DFT results

| Compound | Space group | System | Theory | Remark | Result | experimental value |
|---|---|---|---|---|---|---|
| ilmenite-type SnCaO3 | - | (0001) in-plane biaxial strain of -2% | r²SCAN+D3(BJ)-ATM | - | calculated energy band gap 4.06 eV | unstrained SnCaO3 (R-3): band gap = 4.4 eV (powder, optical absorption) |
| TiRh3 | Pm-3m | +3% uniaxial strain along [111], other dimensions held | HSE | - | calculated energy band gap 0.00 eV | unstrained TiRh3 (Pm-3m): band gap = 0 eV (a metal, no gap) |
| Pb2Tl2S3 | C2/m | - | r²SCAN+rVV10+SOC | - | cell volume per atom 27.5 Å³/atom | - |
| Pt8NiPd | P4/m | - | EAM (force field) | without LO-TO splitting | highest-frequency Γ mode without LO–TO splitting 192 1/cm | - |
| FeMn2CoAl2 | I4/mmm | - | MS-PBEl | doubtful: it includes the strain energy of another functional's geometry | formation energy from the elements -0.20 eV per atom | - |
| Zn3AgMg2 | R-3m | - | HSE | - | cell volume per atom 17.2 Å³/atom | - |
| InCuGeS4 | I-4 | - | r²SCAN | - | orientationally averaged refractive index in the long-wavelength limit 2.583 | - |
| SnGe8Si3 | P3m1 | - | HSE | - | formation energy from the elements 0.06 eV per atom | - |
| ordered Mg0.25Zn0.75O | R-3m | under 4 GPa | GGA-PBEsol | - | lowest optical-branch frequency at the BZ center (negative for an imaginary mode) 103.4 1/cm; isotropic average of the lattice thermal conductivity tensor at 300 K 7.648 W/(m·K); κ_lat ⊥ c at 300 K 8.336 W/(m·K); c-axis lattice thermal conductivity at 300 K 6.272 W/(m·K); lattice thermal conductivity (κ_xx + κ_yy + κ_zz)/3 at 300 K with one isotope per element 7.781 W/(m·K) | - |
| ordered Sn0.75Ge0.25O2 | Cmmm | - | GGA-PBEsol | without LO-TO splitting | highest-frequency Γ mode without LO–TO splitting 755 1/cm | - |
| Zr2Ti3MoC6 | P4/mmm | - | HSE | - | density of states within about 0.4 eV of the Fermi energy 0.252 states/eV per atom | - |
| AgMgRbTe2 | I-4m2 | using the CsMgAgTe2 cell parameters | DFT-LDA | - | calculated minimum direct band gap 1.475 eV | - |
| ZnCaCN | P4/nmm | - | GGA-PBEsol | - | density of states within about 0.2 eV of the Fermi energy 0.229 states/eV per atom | - |
| YCaS2 | R-3m | - | SCAN | - | density of states within about 0.2 eV of the Fermi energy 0.336 states/eV per atom; ⟨v_F⟩ 6.649 10⁵ m/s | - |
| Y5SbBi4 | Immm | - | MS-PBEl | - | cell volume per atom 31.1 Å³/atom | - |
| ZrTi2C3 | Immm | using the Ti2VC3 cell parameters | rMS-RPBEl | - | density of states within about 0.2 eV of the Fermi energy 0.130 states/eV per atom | - |
| Pb2HfTiO6 | Imm2 | - | r²SCAN | - | formation energy from the elements -2.57 eV per atom | - |
| Zn2CuTa3 | P4/mmm | - | HSE | - | C33 234.7 GPa; C44 125.4 GPa; ν_H 0.290; isotropic aggregate V_P 4.630 km s⁻¹; transverse acoustic velocity v_T in polycrystalline form 2.520 km s⁻¹; elastic Debye temperature θ_D 334.7 K | - |
| BaSr3AsBiO | I4mm | - | WC | - | calculated energy band gap 0.77 eV | - |
| Al2GeSe | I-42d | - | r²SCAN | without LO-TO splitting | highest-frequency Γ mode without LO–TO splitting 395 1/cm | - |
| ordered Sn0.4Si0.6 | C2/m | - | r²SCAN | - | calculated minimum direct band gap 0.485 eV | - |
| AlB2N3 | Imm2 | (010) in-plane biaxial strain of +1% | LAK | - | cell volume per atom 7.5 Å³/atom | - |
| B19 PtNb | - | uniaxial strain ε = -0.8% along [001] | SG4 | without LO-TO splitting | highest-frequency Γ mode without LO–TO splitting 222 1/cm | - |
| LaFBr2 | P63/mmc | uniaxial strain ε = -0.75% along [11-20] | PBEsol+D3(BJ) | doubtful: it relaxed to a cell whose proportions differ from the given one's by over 8% | lowest optical-branch frequency at the BZ center (negative for an imaginary mode) 31.23 1/cm | - |
| Pt3HfS8 | P-3m1 | - | r²SCAN+D3(BJ) | - | lowest optical-branch frequency at the BZ center (negative for an imaginary mode) 21.60 1/cm | - |
| AlNiPtCo2Si | I212121 | (100) in-plane biaxial strain of -1% | r²SCAN | - | calculated energy band gap 0.00 eV | - |
| cubic CdCsCl3 | - | (001) in-plane biaxial strain of +1.5% | SevenNet-0+D3(BJ) (machine-learned potential) | - | total energy per atom referenced to zero strain 2.448 meV per atom; ⟨σ_∥⟩ (tension positive) 0.864 GPa | - |
| rock-salt HfN | Fm-3m | - | SG4 | without LO-TO splitting | highest-frequency Γ mode without LO–TO splitting 515 1/cm | - |
| GaIn3Sc3N7 | R3m | +1% biaxial strain parallel to (0001), zero out-of-plane strain | PET-OMat-S (machine-learned potential) | - | total energy per atom referenced to zero strain 3.259 meV per atom; ⟨σ_∥⟩ (tension positive) 4.295 GPa | - |
| Ta2BaO6 | P4/mmm | - | GGA-PBEsol | - | lowest optical-branch frequency at the BZ center (negative for an imaginary mode) 67.60 1/cm | - |
| WSnK2O6 | Fm-3m | - | GGA-PBEsol | - | calculated minimum direct band gap 2.875 eV | - |
| FeLiO3 | R-3 | - | PBEsol+SOC | - | largest on-site spin moment 2.095 μ_B; largest absolute orbital contribution to an atom's magnetic moment 0.002 μ_B | - |